Computed values

According to DFT-r2SCAN, Mo₃C₂ (molybdenum carbide) [C2/m] has a mean atomic volume of 11.6 Å³/atom.
At the SevenNet-l3i5+D3(BJ) (machine-learned potential) level, Sc3CuO6 [P-1] shows a mean atomic volume of 11.0 Å³/atom.
When CaMoO4 (I41/a) is measured, the volume is 12.99 Å³/atom (298 K, diffraction). According to r2SCAN+D3(BJ)-ATM, CaMoO₄ (calcium molybdate) [P2/c] has a mean atomic volume of 12.7 Å³/atom.
At the DFT-HSE06 level, CoTe5 [P2/m] (remark: doubtful: it relaxed to a cell whose proportions differ from the given one's by over 8%) shows a mean atomic volume of 30.5 Å³/atom.